Computed values

* Cl2 Cs1 I1 Li2 in P2_1/m: PET-MAD-S 1.6 (machine-learned potential) heat of formation -1.97 eV/atom
* vacancy-ordered double perovskite Rb2SeBr6 in Fm-3m: HSE06 heat of formation -1.01 eV/atom
* Cd3 S1 Te3 Zn1 in R3m: r²SCAN heat of formation -0.59 eV/atom
* Se2 Te1 Y2 in Immm: r²SCAN+SOC (remark: doubtful: it includes the strain energy of another functional's geometry) heat of formation -2.03 eV/atom
* Y3Ru2In in P4/mmm: PET-OMat-S (machine-learned potential) heat of formation -0.42 eV/atom
* B3As2N in P3m1: r²SCAN (remark: doubtful: it includes the strain energy of another functional's geometry) heat of formation 0.10 eV/atom
* LaY2In in P4/mmm: MACE-MPA-0 (machine-learned potential) heat of formation -0.26 eV/atom
* Co1 Pt1 Rh2 in I-4m2: AM05 (remark: doubtful: it includes the strain energy of another functional's geometry) heat of formation 0.01 eV/atom
* Ga1 N2 Ti7 in Fm-3m: SevenNet-0 (machine-learned potential) heat of formation -0.89 eV/atom
* Br1 Cl1 Ga1 I1 in P2_1/m: SCAN (remark: doubtful: it includes the strain energy of another functional's geometry) heat of formation -0.91 eV/atom
* Ge3 Se2 Te1 in P2_1/m: optB86b-vdW (remark: doubtful: it includes the strain energy of another functional's geometry) heat of formation -0.21 eV/atom
* scheelite-type lutetium vanadate: r²SCAN heat of formation -3.26 eV/atom
* SrZnO2 in P3121: MACE-MPA-0 (machine-learned potential) heat of formation -2.20 eV/atom
* hexagonal YPdAl in P-62m: WC heat of formation -0.90 eV/atom
* Ag2 Ge1 Hg1 S2 Te2 in C2: optPBE-vdW heat of formation -0.16 eV/atom
* As3 Cd2 P1 Pb1 Sn1 in P1: r²SCAN heat of formation -0.13 eV/atom
* LaMo2Si2C in P4/mmm: HSE06 heat of formation -0.53 eV/atom
* BaCaIn2N2 in Imma: PET-OMAD-S (machine-learned potential) heat of formation -0.45 eV/atom
* Ge6 S3 Sn1 Te4 in Cm: PET-MAD-S 1.6 (machine-learned potential) (remark: doubtful: it relaxed to a cell whose proportions differ from the given one's by over 8%) heat of formation -0.12 eV/atom
* Li1 Na1 Rb2 Se2 in P-4m2: WC heat of formation -1.26 eV/atom
* Ba1 Cu1 Ga1 in P4/nmm: MACE-MPA-0 (machine-learned potential) heat of formation -0.26 eV/atom
* Mg3 Se1 Te3 Zn1 in Pm: HSE06 heat of formation -0.99 eV/atom
* scandium monogermanide in Pnma: HSE06 (remark: doubtful: it includes the strain energy of another functional's geometry) heat of formation -0.89 eV/atom
* CuPt3 in Pmmm: r²SCAN heat of formation -0.08 eV/atom
* B2 Lu1 Ru2 in I4/mmm: MS1 heat of formation -0.40 eV/atom
* N3 Ru5 W1 in P3m1: MACE-MPA-0 (machine-learned potential) heat of formation 0.32 eV/atom
* Ir2 W1 in Cmcm: LDA heat of formation -0.31 eV/atom
* Au2 Ba4 S8 Sr1 in I4/mmm: r²SCAN+D4 heat of formation -1.68 eV/atom
* C1 Mg1 Ti3 in Pm-3m: r²SCAN+SOC (remark: doubtful: it includes the strain energy of another functional's geometry) heat of formation -0.41 eV/atom
* Ba2CoIn in R3m: r²SCAN+rVV10 heat of formation 0.10 eV/atom
* Ba1 Ga2 Pt2 in I4/mmm: HSE06 (remark: doubtful: it includes the strain energy of another functional's geometry) heat of formation -0.87 eV/atom
* silver indium ditelluride in R3m: WC (remark: doubtful: it includes the strain energy of another functional's geometry) heat of formation -0.15 eV/atom [experiment: AgInTe2 (I-42d): formation enthalpy = -115 kJ/mol (at 298 K, by electromotive force measurements)]